Simulation summary

zinc-blende beryllium telluride, +4.5% shear, axes [110] and [001]; PBEsol; ε_s: 8.6
W₄TiC₅ [Amm2, no. 38]; HSE06; electronic density of states near the Fermi level (within about 0.2 eV): 0.408 states/eV per atom
chalcopyrite lithium aluminum ditelluride; PET-OMat-S (machine-learned potential); κ_l,avg (300 K): 5.642 W m-1 K-1; κ_L perpendicular to c at 300 K: 5.135 W m-1 K-1; κ_ph ∥ c at 300 K: 6.655 W m-1 K-1; average κ_L at 300 K (isotopically pure): 5.820 W m-1 K-1
Ag4Au2In [Cm]; optB86b-vdW; electronic density of states near the Fermi level (within about 0.4 eV): 0.278 states/eV per atom
AlSb (aluminium antimonide); RS-DDH; calculated lowest direct bandgap: 1.948 eV [measured: smallest direct gap = 2.2 eV]
Pb₂CaSbBr₂Cl [P4/mmm, no. 123]; PBEsol; lowest Γ-point phonon frequency excluding acoustic modes (imaginary reported as negative): 23.87 cm-1
ordered Mg₀.₅Hg₀.₅S [R3̄m, no. 166]; r2SCAN+D3(BJ) (remark: without LO-TO splitting); highest optical phonon frequency at Γ: 396 cm-1
Bi₂S₂Te [Cm, no. 8]; LDA; cell volume per atom: 27.0 Å³ per atom
FePtNi [I4mm], +0.8% biaxial strain in the (110) plane; r²SCAN; lowest Γ-point phonon frequency excluding acoustic modes (imaginary reported as negative): 120.4 cm-1
Cs2HgGeSe4 [I-42m], -3.6% uniaxial strain along [110], other dimensions held; r2SCAN50+SOC; calculated VBM–CBM gap: 4.70 eV
Fe3Ge [Fm-3m], +2.4% uniaxial strain along [111]; PBEsol+DMFT; maximum long-time d-shell magnetic moment in the paramagnetic phase: 2.415 μB; largest unscreened (instantaneous) d-shell local moment: 2.656 μB
AgAl [I41/amd]; r²SCAN; ρ(300 K): 9.3 micro-ohm cm
NaLaScNbO₆ [R3, no. 146]; r²SCAN (remark: doubtful: the cell and its end members may not have kept one structure); E_mix (ref. NaLa₂NbO₆ and NaSc₂NbO₆, both R3): -6.619 meV per atom
In₄N₂PSb [P3m1, no. 156], under biaxial strain of -3% in the (0001) plane; r2SCAN+D3(BJ)-ATM (remark: doubtful); strain energy per atom: 14.73 meV per atom
cubic cadmium(II) selenide [F4̄3m, no. 216], +3% uniaxial deformation along [110]; LDA; strain energy per atom: 3.528 meV per atom; uniaxial stress σ (positive in tension): 1.366 GPa
BaSrHfS₄ [P2₁/m, no. 11]; MACE-MPA-0 (machine-learned potential) (remark: without LO-TO splitting); highest optical phonon frequency at Γ: 392 cm-1
TiWN2 [Pmmn]; r²SCAN; cell volume per atom: 9.7 Å³ per atom
Sc3WRu4 [P4/mmm]; LDA; cell volume per atom: 15.2 Å³ per atom
ordered In₀.₂Ga₀.₈As [R3m, no. 160]; HISS; calculated VBM–CBM gap: 1.16 eV [measured: In0.2Ga0.8As (alloy, F-43m): band gap = 1.13 eV (film, 300 K, direct; epitaxial single crystal on (100) GaAs, n = 1e17-1e18 cm-3, electroreflectance)]
Fr₂KInH₂F₄ [I4/mmm, no. 139]; r²SCAN; lowest Γ-point phonon frequency excluding acoustic modes (imaginary reported as negative): 47.11 cm-1; one-third of the trace of the high-frequency dielectric tensor: 2.522; static refractive index n(0) averaged over directions: 1.588; birefringence n_∥ − n_⊥ relative to the optic axis: 0.022
AgGaSSe [I2₁2₁2₁, no. 24]; HSE06; cell volume per atom: 23.3 Å³ per atom
ordered Mg₀.₇₅Hg₀.₂₅S [Cmmm, no. 65], +5.4% shear, axes [100] and [010]; r²SCAN; lowest Γ-point phonon frequency excluding acoustic modes (imaginary reported as negative): 63.94 cm-1
NbV₂ [I4₁/amd, no. 141]; HSE06; electronic density of states near the Fermi level (within about 0.4 eV): 1.057 states/eV per atom
rhombohedral germanium monotelluride, pressure: 0.5 GPa; PBEsol; cell volume per atom: 25.9 Å³ per atom [measured: GeTe (Fm-3m) at ambient pressure: volume = 26.81 Å³/atom (diffraction)]
MoRu₃Al₂ [P4/mmm, no. 123]; SG4; cell volume per atom: 13.6 Å³ per atom
Cu₂Zn₃ [P3̄m1, no. 164]; r²SCAN; (ρλ)_c: 7.606 10⁻¹⁶ Ω m²
MgAg₂SnS₄ [P4̄2m, no. 111]; r²SCAN; ΔE_f: -0.66 eV per atom
Ni₂GeO₄ (nickel orthogermanate) [Fd3̄m, no. 227], pressure: 4 GPa; PBEsol; lowest Γ-point phonon frequency excluding acoustic modes (imaginary reported as negative): 165.2 cm-1
SrAg₂GaAl [Imm2, no. 44], at the lattice parameters of SrAg₂GaSn; rev-vdW-DF2; electronic density of states near the Fermi level (within about 0.2 eV): 0.530 states/eV per atom
CrIr₃ [Pm3̄m, no. 221], +1.5% biaxial strain parallel to (110), zero out-of-plane strain; r²SCAN; electronic density of states near the Fermi level (within about 0.2 eV): 0.692 states/eV per atom; Fermi velocity averaged over the Fermi surface: 5.761 10⁵ m/s; spin polarization around the Fermi energy: 40.24 %; maximum local spin moment: 2.524 μB; strain energy per atom: 14.57 meV per atom; mean biaxial stress (tension positive): 10.80 GPa
Li₂GeTe₃ [Imm2, no. 44]; HSE06; calculated VBM–CBM gap: 0.61 eV
SrCaO2 [I41/amd]; PBEsol; bulk modulus: 103 GPa